Computed values

- rhombohedral ordered Ge0.125Si0.875 in R-3m, rhombohedral: r2SCAN bulk modulus B 94 GPa
- monoclinic Ni3Pt8Cu in C2/m, monoclinic: r2SCAN bulk modulus B 236 GPa
- tetragonal Pd5S in I4/m, tetragonal: r2SCAN bulk modulus B 147 GPa
- hexagonal antiperovskite Ba3SbN in P63/mmc: r²SCAN+rVV10 bulk modulus B 31 GPa
- tetragonal Na2CdSnTe4 in I-4, tetragonal: r²SCAN+rVV10 bulk modulus B 19 GPa
- monoclinic MoZn4In8Sn3Sb15Te in Pm, monoclinic: r²SCAN+rVV10 bulk modulus B 47 GPa
- orthorhombic ScGe2 in Cmcm, orthorhombic: PBEsol bulk modulus B 89 GPa
- Ba2Sr4Al3Sb3O18 in I4/mmm: r2SCAN bulk modulus B 171 GPa
- hexagonal CrMoN2 in P63/mmc, hexagonal: r2SCAN bulk modulus B 288 GPa
- trigonal Ti3N4 in P-3m1, trigonal: r2SCAN bulk modulus B 279 GPa [experimental value: Ti3N4 (I-43d): bulk modulus 290 GPa (X-ray P-V equation of state in a diamond anvil cell)]
- tetragonal Ra2InSb2F in P42/mcm, tetragonal: r²SCAN+rVV10 bulk modulus B 36 GPa
- monoclinic Sr4Zn2Ta2O11 in Cm, monoclinic: r2SCAN bulk modulus B 115 GPa